Within r²SCAN, MnV2N3 (space group Cmcm, #63) is found to have a formation energy of -1.03 eV/atom.
Cs2Ni2W3O12 (space group P2_13, #198) (temperature: 300) was studied in r2SCAN+U (remark: without scattering by spins), where its phonon thermal conductivity κph in the direction where it is highest, from the Boltzmann equation with r2SCAN+U at room temperature equals 0.78 W/(m K), its orientation-averaged κph at room temperature with all elements monoisotopic (Boltzmann transport, r2SCAN with a Hubbard U correction) equals 0.78 W/(m K), its lattice thermal conductivity along the a axis at room temperature from the Boltzmann transport equation with r2SCAN+U equals 0.78 W/(m K), its b-axis lattice thermal conductivity κl at room temperature from Boltzmann transport theory at the r²SCAN+U level equals 0.78 W/(m K) and its phonon thermal conductivity in the c direction at room temperature from the BTE with r2SCAN+U force constants equals 0.78 W/(m K).
Within r²SCAN, AlNb2O6 (space group P42/mnm) is found to have a D_calc of 5.31 g/cc, a ΔE vs. competing phases of 29 meV per atom and a crystal binding energy relative to isolated atoms of 6.68 eV/atom.
Na2SO3 (space group P-3, #147) was studied in r2SCAN+rVV10, where its magnetic moment per atom equals 0.00 μ_B/atom.
Within HSE06, Ta3NbO6 (space group P-1, #2) is found to have a formation energy of -2.49 eV/atom.
Within HSE06, DyInI3Br (space group P21/c) (remark: 4f levels left out) is found to have a calculated VBM–CBM gap of 3.02 eV.
Within PBEsol, with HSE06's band energies, Mg3CdTe4 (space group P-43m, #215) is found to have an acoustic scattering fraction of the p-type resistivity ρac/ρ (nearest 5%) of 15 %, a hole transport relaxation time τh of 19 fs, a hole mobility along the highest-mobility axis (full matrix elements) of 41 cm2/V·s, a p-type Seebeck coefficient magnitude predicted by that model for 10¹⁸ carriers/cm³ of 490 μV K⁻¹, a hole density-of-states effective mass (HSE06 bands) of 1.27 m0 and a hole weighted mobility μw (mobility × DOS mass^(3/2)) of 58 cm2/V·s.
Within HSE06, monoclinic Y2WO6 is found to have a calculated minimum direct band gap of 4.90 eV and a calculated band gap with SOC of 4.81 eV.
Zn2SnSiAs4 (space group I-4) was studied in r²SCAN, where its G-modulus equals 41 GPa and its elastic modulus (E) equals 102 GPa.
Within r²SCAN, SnGe2N2 (space group Cmc2_1, #36) is found to have a formation energy of -0.01 eV/atom.
BeSiP2 (space group I-42d) (temperature: 300) was studied in r²SCAN, where its max. principal κL (300 K, BTE, r2SCAN) equals 131.36 W/(m K), its r2SCAN-BTE orientationally averaged lattice thermal conductivity at room temperature in the isotopically pure limit equals 128.45 W/(m K), its four-phonon scattering rate of heat-carrying phonons normalized to their total rate at room temperature (Boltzmann equation, r2SCAN functional) equals 5.3 %, its phonon MFP at 50% of cumulative κL at room temperature from the Boltzmann transport equation with r2SCAN equals 638.6 nm, its lattice contribution to the thermal conductivity along a at room temperature (Boltzmann transport, r2SCAN functional) equals 123.55 W/(m K) and its b-axis lattice thermal conductivity at room temperature from the Boltzmann transport equation with r2SCAN equals 123.55 W/(m K).
Within r2SCAN+rVV10, (SF3)(BF4) (space group I23, #197) is found to have a V/N of 24.8 Å³/atom. When (SF3)(BF4) (Pnma) is measured, the volume is 13.77 Å³/atom (diffraction).
Within r²SCAN, BeAlAsTe (space group R3m, #160) is found to have a calculated VBM–CBM gap of 1.78 eV.
Y3C2Cl (space group P-3m1, #164) was studied in HSE06, where its magnetic moment per atom equals 0.00 μ_B/atom.
KSi3As3 (space group Pmn2_1, #31) was studied in DD-r2SCANH with spin-orbit coupling, where its lowest direct band-to-band transition energy minus band gap in DD-r2SCANH equals 0.04 eV.
MgFeScO4 (space group P4_122, #91) was studied in r2SCAN+U, where its largest atomic magnetic moment equals 3.85 μB, its Js equals 0.00 T and its energy of the lowest non-ferromagnetic order relative to the ferromagnetic state equals -13 meV per magnetic atom.